Simulation summary

crystal & symmetry & system & theory & remark & result & lab value \\
\hline
monoclinic Zr2TiS6 & C2/m, monoclinic & - & HSE06 & - & computed Eg^dir 1.347 eV & - \\
trigonal CsYHgF6 & P312, trigonal & ε_[0001] = +2%, uniaxial & PET-MAD-S 1.6 (machine-learned potential) & - & energy relative to the unstrained structure 0.447 meV/atom; longitudinal stress in uniaxial tension (+) or compression (−) 0.318 GPa & - \\
trigonal ordered Mg0.5Hg0.5Se0.75Te0.25 & P3m1, trigonal & (0001) plane strained biaxially by +2% & AM05 & - & cell volume per atom 30.2 Å³ per atom & - \\
NbPt2 & Fd-3m & on the lattice of NbCo2 & HSE06 & - & computed energy band gap 0.00 eV & - \\
orthorhombic HfRhPtAu & Pmmm, orthorhombic & - & optB86b-vdW & - & formation energy -0.85 eV per atom & - \\
RbMgInF4 & I4mm & - & GGA-PBEsol & - & lowest q = 0 optical phonon frequency ν_opt (minus sign if imaginary) -50.08 cm-1; one-third of the trace of the high-frequency dielectric tensor 3.021; long-wavelength refractive index n∞ averaged over polarisation directions 1.738; double refraction (ne − no) -0.120 & - \\
Zr2PbGeS6Se2 & Cm & at 6 GPa & MS0 & - & computed Eg^dir 0.812 eV & - \\
cubic CaZn2In & Fm-3m, cubic & - & AM05 & - & N(E) within ~0.2 eV of EF 0.327 states/eV per atom & - \\
orthorhombic Ir2RhAl3 & Cmmm, orthorhombic & (001) plane strained biaxially by +2% & r²SCAN & - & lowest q = 0 optical phonon frequency ν_opt (minus sign if imaginary) 107.2 cm-1 & - \\
orthorhombic V3Ag & Cmmm, orthorhombic & same cell size and shape as V3Zn & HSE06 & - & N(E) within ~0.2 eV of EF 0.611 states/eV per atom; average vF 4.838 10⁵ m/s & - \\
monoclinic MnSnNi10 & C2/m, monoclinic & - & r²SCAN & - & N(E) within ~0.4 eV of EF 0.858 states/eV per atom; spin polarization around the Fermi energy -52.64 %; maximum site-projected spin moment 3.723 μB & - \\
ScGe2 & Cmcm & - & r²SCAN & - & N(E) within ~0.2 eV of EF 0.382 states/eV per atom & - \\
LaRu2AsP & I4mm & - & HSE06 & doubtful: it includes the strain energy of another functional's geometry & formation energy -1.11 eV per atom & - \\
Zr2TiAu & P42/mmc & - & r²SCAN & - & cell volume per atom 19.5 Å³ per atom & - \\
SrCu2O2 & I41/amd & - & r²SCAN & - & lowest q = 0 optical phonon frequency ν_opt (minus sign if imaginary) 56.80 cm-1; one-third of the trace of the high-frequency dielectric tensor 5.559; long-wavelength refractive index n∞ averaged over polarisation directions 2.358; double refraction (ne − no) -0.070 & - \\
monoclinic CaZrGeO5 & C2/c, monoclinic & - & GGA-PBEsol & - & cell volume per atom 13.3 Å³ per atom & - \\
WPdNi4 & F-43m & - & HSE06 & - & cell volume per atom 11.7 Å³ per atom & - \\
rhombohedral ZnCN2 & R-3m, rhombohedral & - & MGGAC & doubtful & electron effective mass m* 0.66 mₑ & - \\
Ruddlesden–Popper Sr3Ti2O7 & I4/mmm, tetragonal & - & GGA-PBEsol & doubtful: two programs disagree under PBEsol & static dielectric constant ε0 130.7 & static permittivity 57.9 (Ruddlesden-Popper n=2, ceramic, 300 K, dielectric measurement) \\
PbWS4 & P1 & - & BEEF-vdW & - & cell volume per atom 24.6 Å³ per atom & - \\
trigonal La4Sb2S3 & P-3m1, trigonal & - & rVV10 & - & cell volume per atom 32.4 Å³ per atom & - \\
Ti2Pt & I4/mmm & - & BEEF-vdW & - & compression modulus 157 GPa & - \\
scheelite-type CaMoO4 & - & - & HSE06 & - & computed energy band gap 5.05 eV & band gap 3.79 eV (tetragonal scheelite, powder, UV-vis diffuse reflectance) \\
tetragonal NaCd2GaS4 & I-42m, tetragonal & - & PET-MAD-S 1.6 (machine-learned potential) & - & G_VRH 14.66 GPa; aggregate Young's modulus Y (VRH) 40.01 GPa; elastic stiffness coefficient c11 74.39 GPa; elastic stiffness coefficient c12 43.29 GPa; elastic stiffness coefficient c13 45.08 GPa; elastic stiffness coefficient c33 47.70 GPa & - \\
BaIrNiCu & R3m & +1.6% biaxial strain in the (0001) plane & BLYP & - & cell volume per atom 23.3 Å³ per atom & - \\
monoclinic RuMnTe4 & P2/m, monoclinic & - & r²SCAN+rVV10 & without LO-TO splitting & highest Γ-point phonon frequency 232 cm-1 & - \\
tetragonal GaAl2P2As & I-4m2, tetragonal & ε_[110] = +1.5%, uniaxial & GGA-PBEsol & - & cell volume per atom 21.2 Å³ per atom & - \\
tetragonal Mg4Zn2GeO8 & I4/mmm, tetragonal & - & r²SCAN & - & one-third of the trace of the high-frequency dielectric tensor 3.405; long-wavelength refractive index n∞ averaged over polarisation directions 1.845; double refraction (ne − no) 0.005 & - \\
trigonal ordered Ta1.5Nb0.5MoC3 & P3m1, trigonal & - & TPSS & - & N(E) within ~0.4 eV of EF 0.419 states/eV per atom & - \\
Cu4MnSe4 & I-42m & at 4 GPa & GGA-PBEsol & - & N(E) within ~0.2 eV of EF 0.329 states/eV per atom; spin polarization around the Fermi energy 93.16 %; maximum site-projected spin moment 3.138 μB & - \\
hexagonal NaBeAs & P63/mmc, hexagonal & - & GGA-PBEsol & - & formation energy -0.38 eV per atom & - \\
rhombohedral Hf2Mn3Ir & R-3m, rhombohedral & (11-20) plane strained biaxially by -3% & optPBE-vdW & not the ground state; doubtful & energy relative to the unstrained structure 30.78 meV/atom; average in-plane stress (tensile positive) -11.26 GPa & - \\